DFT results

Formula, Symmetry, Case, Functional, Remark, Result, experiment
PbZnO2, #99, at 3 GPa, PET-MAD-S 1.6 (machine-learned potential), -, average volume per atom 15.3 Å³ per atom, -
zinc telluride, #216, at 2 GPa, DFT-PBE, -, calculated minimum direct band gap 1.266 eV, ZnTe (F-43m) at ambient pressure: band gap 2.26 eV
PbNiCu2S4, #82, -1.6% uniaxial strain along [001], DFT-PBEsol, -, lattice parameter a 5.458 angstrom; c-axis length 10.23 angstrom; crystal density 5.678 g cm⁻³; mean nearest-neighbor separation 2.252 angstrom; minimum first-shell distance around S 2.171 angstrom; maximum first-shell bond length around sulfur 2.266 angstrom, -
GeZr2O6, #21, -, rigid-ion Morse (force field), -, lowest q = 0 optical phonon frequency ν_opt (minus sign if imaginary) 21.03 cm⁻¹, -
ZrSi7C5Ge3, #6, -, DFT-PBEsol, -, average DOS within approximately ±0.4 eV of the Fermi level 0.134 states/eV per atom, -
B4 magnesium selenide, -, -, DFT-PBE, -, average volume per atom 26.9 Å³ per atom, -
vanadium dioxide, -, two-dimensional crystal, PW91, doubtful, average DOS within approximately ±0.2 eV of the Fermi level 0.552 states/eV per atom; maximum local spin moment 1.075 μB, -
PbMg4SiO8, #216, -, DFT-PBEsol, -, lowest q = 0 optical phonon frequency ν_opt (minus sign if imaginary) 123.9 cm⁻¹; average high-frequency dielectric constant 3.946; zero-frequency electronic refractive index (directional average) 1.986; optical anisotropy Δn (ne − no) 0.000, -